Simulation summary

At the r²SCAN level, TiTaAlC in P-6m2 (remark: metallic, and in good metals electrons carry most of the heat) shows a Wiedemann–Franz electronic thermal conductivity at 300 K of 35 W m-1 K-1, a bulk modulus divided by modulus of rigidity of 1.35, a longitudinal sound velocity vL of 6.69 km/s, a transverse sound velocity of 4.09 km/s, an average sound velocity of 4.51 km/s, a Debye temp. of 557 K and a minimal lattice thermal conductivity (k_min) of 1.4 W m-1 K-1.

At the r²SCAN level, Y2GaGe in Amm2 (remark: metallic, and in good metals electrons carry most of the heat) shows a Wiedemann–Franz electronic thermal conductivity at 300 K of 19 W m-1 K-1, a bulk modulus divided by modulus of rigidity of 1.35, a longitudinal sound velocity vL of 5.27 km/s, a transverse sound velocity of 3.22 km/s, an average sound velocity of 3.56 km/s, a Debye temp. of 371 K and a minimal lattice thermal conductivity (k_min) of 0.80 W m-1 K-1.

At the r²SCAN level, Rh2CuB in Cmcm (remark: metallic, and in good metals electrons carry most of the heat) shows a Wiedemann–Franz electronic thermal conductivity at 300 K of 55 W m-1 K-1, a bulk modulus divided by modulus of rigidity of 2.78, a longitudinal sound velocity vL of 5.79 km/s, a transverse sound velocity of 2.86 km/s, an average sound velocity of 3.21 km/s, a Debye temp. of 422 K and a minimal lattice thermal conductivity (k_min) of 1.3 W m-1 K-1.

At the r²SCAN level, ThNi2B2C in I4/mmm (remark: metallic, and in good metals electrons carry most of the heat) shows a Wiedemann–Franz electronic thermal conductivity at 300 K of 27 W m-1 K-1, a bulk modulus divided by modulus of rigidity of 2.80, a longitudinal sound velocity vL of 5.67 km/s, a transverse sound velocity of 2.79 km/s, an average sound velocity of 3.13 km/s, a Debye temp. of 414 K and a minimal lattice thermal conductivity (k_min) of 1.2 W m-1 K-1.

According to r²SCAN, Ti4C2PSe in P-6m2 (remark: metallic, and in good metals electrons carry most of the heat) has a Wiedemann–Franz electronic thermal conductivity at 300 K of 25 W m-1 K-1, a bulk modulus divided by modulus of rigidity of 1.37, a longitudinal sound velocity vL of 8.36 km/s, a transverse sound velocity of 5.08 km/s, an average sound velocity of 5.62 km/s, a Debye temp. of 711 K and a minimal lattice thermal conductivity (k_min) of 1.9 W m-1 K-1.

According to r²SCAN, La2PtCuGe2 in P-6m2 (remark: metallic, and in good metals electrons carry most of the heat) has a Wiedemann–Franz electronic thermal conductivity at 300 K of 11 W m-1 K-1, a bulk modulus divided by modulus of rigidity of 2.29, a longitudinal sound velocity vL of 4.18 km/s, a transverse sound velocity of 2.20 km/s, an average sound velocity of 2.46 km/s, a Debye temp. of 258 K and a minimal lattice thermal conductivity (k_min) of 0.59 W m-1 K-1.

At the r²SCAN level, CaAu2Al in P63/mmc (remark: metallic, and in good metals electrons carry most of the heat) shows a Wiedemann–Franz electronic thermal conductivity at 300 K of 51 W m-1 K-1, a bulk modulus divided by modulus of rigidity of 1.86, a longitudinal sound velocity vL of 3.52 km/s, a transverse sound velocity of 1.97 km/s, an average sound velocity of 2.19 km/s, a Debye temp. of 238 K and a minimal lattice thermal conductivity (k_min) of 0.55 W m-1 K-1.

At the r²SCAN level, Ir in P63/mmc (remark: metallic, and in good metals electrons carry most of the heat) shows a Wiedemann–Franz electronic thermal conductivity at 300 K of 92 W m-1 K-1, a bulk modulus divided by modulus of rigidity of 1.81, a longitudinal sound velocity vL of 5.41 km/s, a transverse sound velocity of 3.05 km/s, an average sound velocity of 3.39 km/s, a Debye temp. of 417 K and a minimal lattice thermal conductivity (k_min) of 1.1 W m-1 K-1. Experiment gives Ir (Fm-3m) a longitudinal speed of sound of 5.32 km/s (polycrystal), a transverse speed of sound of 3.29 km/s (polycrystal) and a Debye temperature of 420 K (low-temperature value).

At the r²SCAN level, ZrBi in Cmcm (remark: metallic, and in good metals electrons carry most of the heat) shows a Wiedemann–Franz electronic thermal conductivity at 300 K of 6.4 W m-1 K-1, a bulk modulus divided by modulus of rigidity of 1.68, a longitudinal sound velocity vL of 4.03 km/s, a transverse sound velocity of 2.32 km/s, an average sound velocity of 2.58 km/s, a Debye temp. of 261 K and a minimal lattice thermal conductivity (k_min) of 0.56 W m-1 K-1.

According to r²SCAN, Ta3AlC2 MAX phase (remark: metallic, and in good metals electrons carry most of the heat) has a Wiedemann–Franz electronic thermal conductivity at 300 K of 28 W m-1 K-1, a bulk modulus divided by modulus of rigidity of 1.40, a longitudinal sound velocity vL of 6.11 km/s, a transverse sound velocity of 3.70 km/s, an average sound velocity of 4.09 km/s, a Debye temp. of 515 K and a minimal lattice thermal conductivity (k_min) of 1.3 W m-1 K-1.

At the r²SCAN level, Y3PSe2 in P-3m1 (remark: metallic, and in good metals electrons carry most of the heat) shows a Wiedemann–Franz electronic thermal conductivity at 300 K of 29 W m-1 K-1, a bulk modulus divided by modulus of rigidity of 1.65, a longitudinal sound velocity vL of 5.33 km/s, a transverse sound velocity of 3.09 km/s, an average sound velocity of 3.43 km/s, a Debye temp. of 356 K and a minimal lattice thermal conductivity (k_min) of 0.78 W m-1 K-1.

At the r²SCAN level, SrNiCuSi in P63mc (remark: metallic, and in good metals electrons carry most of the heat) shows a Wiedemann–Franz electronic thermal conductivity at 300 K of 62 W m-1 K-1, a bulk modulus divided by modulus of rigidity of 2.07, a longitudinal sound velocity vL of 4.98 km/s, a transverse sound velocity of 2.70 km/s, an average sound velocity of 3.01 km/s, a Debye temp. of 337 K and a minimal lattice thermal conductivity (k_min) of 0.81 W m-1 K-1.

At the r²SCAN level, NiAuIn in Imma (remark: metallic, and in good metals electrons carry most of the heat) shows an electronic thermal conductivity at 300 K from the Wiedemann–Franz law (PBEsol) of 22 W m-1 K-1, a bulk modulus divided by modulus of rigidity of 2.31, a longitudinal sound velocity vL of 4.01 km/s, a transverse sound velocity of 2.10 km/s, an average sound velocity of 2.35 km/s, a Debye temp. of 265 K and a minimal lattice thermal conductivity (k_min) of 0.66 W m-1 K-1.

According to r²SCAN, D022 TaGa3 (remark: metallic, and in good metals electrons carry most of the heat) has a Wiedemann–Franz electronic thermal conductivity at 300 K of 26 W m-1 K-1, a bulk modulus divided by modulus of rigidity of 1.53, a longitudinal sound velocity vL of 5.08 km/s, a transverse sound velocity of 3.00 km/s, an average sound velocity of 3.32 km/s, a Debye temp. of 396 K and a minimal lattice thermal conductivity (k_min) of 0.99 W m-1 K-1.

According to r²SCAN, Pd2AgSn2 in P-3m1 (remark: metallic, and in good metals electrons carry most of the heat) has a Wiedemann–Franz electronic thermal conductivity at 300 K of 70 W m-1 K-1, a bulk modulus divided by modulus of rigidity of 3.37, a longitudinal sound velocity vL of 3.97 km/s, a transverse sound velocity of 1.83 km/s, an average sound velocity of 2.06 km/s, a Debye temp. of 227 K and a minimal lattice thermal conductivity (k_min) of 0.58 W m-1 K-1.

According to r²SCAN, Ti2Mo2Ru in I4/mmm (remark: metallic, and in good metals electrons carry most of the heat) has a Wiedemann–Franz electronic thermal conductivity at 300 K of 100 W m-1 K-1, a bulk modulus divided by modulus of rigidity of 1.99, a longitudinal sound velocity vL of 6.51 km/s, a transverse sound velocity of 3.57 km/s, an average sound velocity of 3.98 km/s, a Debye temp. of 478 K and a minimal lattice thermal conductivity (k_min) of 1.2 W m-1 K-1.

At the r²SCAN level, Fe2Co4AlSi in R-3m (remark: metallic, and in good metals electrons carry most of the heat) shows an electronic thermal conductivity at 300 K from the Wiedemann–Franz law (PBEsol) of 120 W m-1 K-1, a bulk modulus divided by modulus of rigidity of 1.76, a longitudinal sound velocity vL of 7.17 km/s, a transverse sound velocity of 4.07 km/s, an average sound velocity of 4.53 km/s, a Debye temp. of 604 K and a minimal lattice thermal conductivity (k_min) of 1.7 W m-1 K-1.

According to r²SCAN, Sc3ZnO in Cmcm (remark: metallic, and in good metals electrons carry most of the heat) has a Wiedemann–Franz electronic thermal conductivity at 300 K of 14 W m-1 K-1, a bulk modulus divided by modulus of rigidity of 1.53, a longitudinal sound velocity vL of 6.63 km/s, a transverse sound velocity of 3.92 km/s, an average sound velocity of 4.34 km/s, a Debye temp. of 507 K and a minimal lattice thermal conductivity (k_min) of 1.2 W m-1 K-1.

At the r²SCAN level, Ni3CuZn4 in I4/mmm (remark: metallic, and in good metals electrons carry most of the heat) shows a Wiedemann–Franz electronic thermal conductivity at 300 K of 140 W m-1 K-1, a bulk modulus divided by modulus of rigidity of 2.46, a longitudinal sound velocity vL of 5.29 km/s, a transverse sound velocity of 2.72 km/s, an average sound velocity of 3.04 km/s, a Debye temp. of 398 K and a minimal lattice thermal conductivity (k_min) of 1.2 W m-1 K-1.

According to r²SCAN, CaLa2Mg3 in P4/mmm (remark: metallic, and in good metals electrons carry most of the heat) has a Wiedemann–Franz electronic thermal conductivity at 300 K of 12 W m-1 K-1, a bulk modulus divided by modulus of rigidity of 1.77, a longitudinal sound velocity vL of 3.97 km/s, a transverse sound velocity of 2.25 km/s, an average sound velocity of 2.50 km/s, a Debye temp. of 236 K and a minimal lattice thermal conductivity (k_min) of 0.47 W m-1 K-1.

According to r²SCAN, AgZn3 in P-6m2 (remark: metallic, and in good metals electrons carry most of the heat) has a Wiedemann–Franz electronic thermal conductivity at 300 K of 110 W m-1 K-1, a bulk modulus divided by modulus of rigidity of 2.60, a longitudinal sound velocity vL of 4.20 km/s, a transverse sound velocity of 2.12 km/s, an average sound velocity of 2.37 km/s, a Debye temp. of 287 K and a minimal lattice thermal conductivity (k_min) of 0.77 W m-1 K-1.

At the r²SCAN level, BaAuIn3 in I4mm (remark: metallic, and in good metals electrons carry most of the heat) shows a Wiedemann–Franz electronic thermal conductivity at 300 K of 42 W m-1 K-1, a bulk modulus divided by modulus of rigidity of 2.13, a longitudinal sound velocity vL of 3.24 km/s, a transverse sound velocity of 1.74 km/s, an average sound velocity of 1.94 km/s, a Debye temp. of 191 K and a minimal lattice thermal conductivity (k_min) of 0.41 W m-1 K-1.

At the r²SCAN level, CaAu4Zn2 in I4/mmm (remark: metallic, and in good metals electrons carry most of the heat) shows a Wiedemann–Franz electronic thermal conductivity at 300 K of 42 W m-1 K-1, a bulk modulus divided by modulus of rigidity of 5.24, a longitudinal sound velocity vL of 3.27 km/s, a transverse sound velocity of 1.28 km/s, an average sound velocity of 1.45 km/s, a Debye temp. of 164 K and a minimal lattice thermal conductivity (k_min) of 0.47 W m-1 K-1.

At the r²SCAN level, tetragonal Ta in P-421m (remark: metallic, and in good metals electrons carry most of the heat) shows a Wiedemann–Franz electronic thermal conductivity at 300 K of 3.7 W m-1 K-1, a bulk modulus divided by modulus of rigidity of 3.12, a longitudinal sound velocity vL of 4.23 km/s, a transverse sound velocity of 2.00 km/s, an average sound velocity of 2.26 km/s, a Debye temp. of 254 K and a minimal lattice thermal conductivity (k_min) of 0.66 W m-1 K-1. As measured, Ta (Im-3m) has a longitudinal speed of sound of 4.15 km/s (ultrasonic) and a transverse speed of sound of 2.09 km/s. As measured, Ta (bcc, Im-3m) has a Debye temperature of 230 K (calorimetric).